Ti3InN4 [Pm-3m, no. 221], fixed Zr3InN4 cell by GGA-PBE -> DOS near EF (about ±0.2 eV) 0.650 states/eV per atom, near-EF spin polarization 24.76 %, maximum site-projected spin moment 0.145 μB
RhCd2 [P4/mmm], -0.8% biaxial strain in the (001) plane by GGA-PBEsol -> DOS near EF (about ±0.2 eV) 0.339 states/eV per atom, average band velocity magnitude at EF 7.734 10⁵ m/s, E(ε) − E(0) 1.510 meV atom⁻¹, average of the two in-plane principal stresses (tension taken as positive) -1.167 GPa
Hf2AuAl3 [R-3m, no. 166] by GGA-PBEsol -> DOS near EF (about ±0.2 eV) 0.677 states/eV per atom
Hf2Zr2NbN5 [R3m, no. 160] by rev-vdW-DF2 -> DOS near EF (about ±0.2 eV) 0.320 states/eV per atom
VHfCN [P4/mmm, no. 123], ε_biax = +2% in the (001) plane by r²SCAN -> DOS near EF (about ±0.2 eV) 0.399 states/eV per atom, average band velocity magnitude at EF 4.348 10⁵ m/s
InGaSb2 [R-3m, no. 166] by revPBE+D3(BJ) -> DOS near EF (about ±0.2 eV) 0.568 states/eV per atom, average band velocity magnitude at EF 9.015 10⁵ m/s
L12 Fe3Pt, +2% uniaxial strain parallel to [001] by TPSS -> DOS near EF (about ±0.2 eV) 1.044 states/eV per atom, near-EF spin polarization -54.15 %, maximum site-projected spin moment 2.658 μB; vs experiment: unstrained Fe3Pt (Pm-3m): ordered moment = 2.7 μB (for Fe)
Sb2Te3 (antimony(III) telluride) [Immm, no. 71] by GGA-PBEsol -> DOS near EF (about ±0.2 eV) 0.655 states/eV per atom
Cs2AuBiBr6 [P4/mmm, no. 123] by GGA-PBEsol (remark: doubtful) -> DOS near EF (about ±0.2 eV) 0.149 states/eV per atom
hcp rhodium metal by DFT-LDA -> DOS near EF (about ±0.2 eV) 1.714 states/eV per atom
Cd2SSe [P4/mmm, no. 123] by MS2 (remark: doubtful) -> DOS near EF (about ±0.2 eV) 0.035 states/eV per atom
Ti3Nb2N5 [R-3m, no. 166], ε_biax = -2.4% in the (10-10) plane by PW91 -> DOS near EF (about ±0.2 eV) 0.399 states/eV per atom
BaSn2Bi2 [P-3m1, no. 164] by DFT-LDA (remark: doubtful) -> DOS near EF (about ±0.2 eV) 0.496 states/eV per atom
ZnSiN2 (zinc silicon nitride) [P-6m2, no. 187], under 2 GPa pressure by GGA-PBE -> DOS near EF (about ±0.2 eV) 0.378 states/eV per atom, average band velocity magnitude at EF 3.687 10⁵ m/s
La2CoAlO6 [P4/mmm] by GGA-PBE -> DOS near EF (about ±0.2 eV) 0.346 states/eV per atom, near-EF spin polarization -73.50 %
hexagonal hafnium diboride, ε_biax = +1.6% in the (0001) plane by GGA-PBEsol -> DOS near EF (about ±0.2 eV) 0.107 states/eV per atom, E(ε) − E(0) 9.148 meV atom⁻¹, average of the two in-plane principal stresses (tension taken as positive) 9.234 GPa
TaZrC2 [P4/mmm, no. 123] by DFT-LDA -> DOS near EF (about ±0.2 eV) 0.281 states/eV per atom, average band velocity magnitude at EF 7.407 10⁵ m/s
Li2ScTaS4 [P2/m, no. 10], +3% strain along the [010] axis, no transverse cell relaxation by GGA-PBE -> DOS near EF (about ±0.2 eV) 0.376 states/eV per atom, E(ε) − E(0) 6.383 meV atom⁻¹, longitudinal stress in uniaxial tension (+) or compression (−) 3.985 GPa
Ti2CuAl [Pmmm, no. 47] by r²SCAN -> DOS near EF (about ±0.2 eV) 0.830 states/eV per atom, average band velocity magnitude at EF 3.599 10⁵ m/s
Cd2ZnSe2Te [Immm, no. 71] by DFT-LDA -> DOS near EF (about ±0.2 eV) 0.272 states/eV per atom
Bi2CrCoO6 [P4mm, no. 99] by GGA-PBEsol -> DOS near EF (about ±0.2 eV) 0.348 states/eV per atom, near-EF spin polarization 78.01 %, maximum site-projected spin moment 2.506 μB
FeCo [Pm-3m, no. 221], fixed TiCo cell by GGA-PBE (remark: doubtful) -> DOS near EF (about ±0.2 eV) 0.612 states/eV per atom, average band velocity magnitude at EF 4.286 10⁵ m/s, near-EF spin polarization -46.00 %
BaCaCd4Sb4 [P2/m, no. 10] by DFT-LDA -> DOS near EF (about ±0.2 eV) 0.042 states/eV per atom
Li3Ge2 [P4/mbm, no. 127] by GGA-PBE (remark: doubtful) -> DOS near EF (about ±0.2 eV) 0.218 states/eV per atom